Simulation summary

According to DFT-PBE, CdS (F-43m) (on the lattice of CdSe) has a Hill shear modulus of 18.08 GPa, a Young's modulus (Voigt–Reuss–Hill average) of 44.48 GPa, a C11 of 43.60 GPa, a C12 of 19.35 GPa and a C44 of 23.64 GPa. When unstrained CdS (hexagonal, P63mc) is measured, the shear modulus is 15 GPa (polycrystal, 293 K) and the Young's modulus is 42 GPa (polycrystal, 293 K). At the HSE06@PBE level, orthorhombic MgGeO2 (Cmc2_1) shows a computed E_g of 2.8 eV. At the DFT-PBEsol level, tetragonal VHfZrNbO8 (I-4) (at 4.5 GPa) shows a net spin moment of 0.2 Bohr magnetons per atom. According to PET-OMat-S (machine-learned potential), tetragonal PdNi6Al (P4/mmm) ((001) in-plane biaxial strain of +0.8%) has an average volume per atom of 12 Å^3/atom. According to DFT-PBE, LaNi2P2 (I4/mmm) has a cell length a of 4.009 angstrom, a lattice parameter c of 9.651 angstrom, a volumetric mass density of 6.812 g cm⁻³ and a mean nearest-neighbour distance of 2.470 angstrom. When it is measured, a = 4.01, c = 9.604 Å (295 K, X-ray diffraction). According to DFT-PBEsol, orthorhombic TaMoB4 (Pmmm) has a volumetric mass density of 10.01 g cm⁻³, a mean nearest-neighbour distance of 1.969 angstrom, a cell length a of 3.044 angstrom, a unit cell dimension b of 3.308 angstrom, a lattice parameter c of 5.274 angstrom and a mean Ta-site bond distance (CN = 12) of 2.419 angstrom. According to DFT-PBEsol, BaCa2S3 (P-3m1) has an incompressibility of 55 GPa. At the DFT (r2SCAN) level, rhombohedral ordered Hg0.5Zn0.5Te (R-3m) shows a volumetric mass density of 8.346 g cm⁻³, a mean nearest-neighbour distance of 2.913 angstrom, a cell length a of 4.170 angstrom, a lattice parameter c of 20.66 angstrom and a mean Hg-site bond distance (CN = 6) of 3.062 angstrom. At the DFT-PBEsol level, MgZnO2 (P4/mmm) (+3% biaxial strain in the (001) plane, other dimensions held) shows a lowest zone-centre optic mode frequency (negative when imaginary) of 150.7 1/cm, an orientationally averaged electronic relative permittivity ε_r,∞ of 4.463, a direction-averaged n(0) of 2.112 and a signed birefringence (n_ε − n_ω) of -0.012. At the DFT-PBEsol level, a 2D slab of ordered TiS1.5Se0.5 (same cell size and shape as Mo2S3Se) (remark: doubtful) shows a WF of 5.7 eV. At the PET-MAD-S 1.6 (machine-learned potential) level, Ti3Ge2Si (P63/mmc) shows a lowest zone-centre optic mode frequency (negative when imaginary) of 76.72 1/cm. According to DFT-PBEsol, orthorhombic TiHf2NbSi4 (Pmmm) ((100) in-plane biaxial strain of -0.8%) has an average volume per atom of 16 Å^3/atom. At the GLLB-SC level, cubic Sr2YSbO6 (Fm-3m) (remark: doubtful) shows an orientationally averaged effective hole mass (harmonic average) of 1.950 m_e. At the PET-OMAD-S (machine-learned potential) level, orthorhombic HfSiO4 (Cmmm) ((001) biaxial strain, ε_∥ = -3%, ε_⊥ = 0) shows a lowest zone-centre optic mode frequency (negative when imaginary) of 61.31 1/cm. At the DFT-PBE level, tetragonal LiCa2BiO4 (P4/mmm) shows an average volume per atom of 15 Å^3/atom. According to DFT (r2SCAN), akimotoite (MgSiO3) ((0001) in-plane biaxial strain of -1.5%) (remark: without LO-TO splitting) has a highest-frequency Γ mode without LO–TO splitting of 817 1/cm. As measured, unstrained MgSiO3 (R-3) has a highest zone-centre phonon of 802 cm⁻¹ (powder, 293 K, Raman spectroscopy). At the PET-MAD-S 1.6 (machine-learned potential) level, tetragonal ordered NiGa0.5Al0.5 (P4/mmm) ((110) in-plane biaxial strain of -2%) shows an average volume per atom of 12 Å^3/atom. At the r²SCAN+rVV10 level, hexagonal SnS2 (P6_3/mmc) shows an average volume per atom of 23 Å^3/atom. According to MACE-MPA-0 (machine-learned potential), rhombohedral NaLiTa2O6 (R3) (remark: without LO-TO splitting) has a highest-frequency Γ mode without LO–TO splitting of 917 1/cm. According to DFT-PBE, trigonal GePbCSn (P3m1) has an average volume per atom of 24 Å^3/atom. According to MACE-MPA-0 (machine-learned potential), tetragonal LaMnMg2 (P4/mmm) (remark: without LO-TO splitting) has a highest-frequency Γ mode without LO–TO splitting of 206 1/cm. According to revPBE, tetragonal RbInZr2O6 (I-42m) has an E_form of -2.5 eV atom⁻¹. According to DFT-PBE, tetragonal Mg7V (I4/mmm) ((110) in-plane biaxial strain of -2.4%) has a cell length a of 6.300 angstrom, a lattice parameter c of 8.505 angstrom, a volumetric mass density of 2.178 g cm⁻³, a mean nearest-neighbour distance of 3.036 angstrom, a minimum first-shell distance around Mg of 3.036 angstrom and a maximum distance from Mg to its first-shell neighbors of 3.150 angstrom. According to PET-OMAD-S (machine-learned potential), rhombohedral Pb4SnSe5 (R-3m) has an average volume per atom of 28 Å^3/atom. According to PBE+U, tetragonal RbKNi2F6 (P4/mmm) has a computed band gap on the k-point mesh, which may exceed the true gap (0 if below 0.1 eV) of 5.69 eV. According to MACE-MPA-0 (machine-learned potential), cubic PbTiO3 (Pm-3m) has an average volume per atom of 13 Å^3/atom. Experiment gives PbTiO3 (P4mm) a volume of 12.68 Å³/atom (298 K, diffraction). At the PET-MAD-S 1.6 (machine-learned potential) level, hexagonal LiCl (P6_3mc) (strained +4.5% in shear between [0001] and [11-20]) shows a total energy per atom referenced to zero strain of 1.048 meV per atom and a τ_shear of 0.353 GPa. At the DFT-PBEsol level, monoclinic ordered PdSi0.5Ge0.5 (P2_1) (remark: doubtful: it relaxed to a cell whose proportions differ from the given one's by over 8%) shows a N(E) within ~0.2 eV of E_F of 0.299 states/eV per atom. At the DFT-PBEsol level, orthorhombic Ag12Sn3Sb (Pmm2) (uniaxially strained by -4.5% along [100]) shows an average volume per atom of 18 Å^3/atom. According to revPBE, rhombohedral TiBiRu2O6 (R3) (remark: doubtful: it includes the strain energy of another functional's geometry) has an E_form of -1.2 eV atom⁻¹. According to DFT (r2SCAN), rhombohedral GeBiSbTe4 (R3m) (remark: doubtful: so small a gap may close between the k-points) has a computed E_g of 0.0 eV. When GeBiSbTe4 (trigonal, R-3m) is measured, the band gap is 0.2 eV. At the DFT-PBEsol level, In2AlAsSb2 (P3m1) shows an E_form of -0.1 eV atom⁻¹.